DFT results

Measurements on TaAlO4 (C2/m) find a thermal conductivity of 3.9 W/(m K) (polycrystal, 94.5% dense, 298 K, laser flash with DSC heat capacity). Within Boltzmann equation in r2SCAN, TaAlO4 [Pbcn] is found to have a wave-like tunneling fraction of the lattice thermal conductivity at room temperature from the Boltzmann transport equation with r2SCAN of 5.53 %, a ratio of κL in the most conductive direction to that in the least conductive at room temperature (Boltzmann transport, r²SCAN) of 2.04, a κ_lat along the lowest-conductivity axis (T = 300 K, BTE, r²SCAN) of 6.89 W/(m K), a mean phonon Γ/ω (r2SCAN, 300 K) of 1.2 % and a direction-averaged lattice contribution to the thermal conductivity at room temperature from Boltzmann transport theory at the r2SCAN level of 11.20 W/(m K).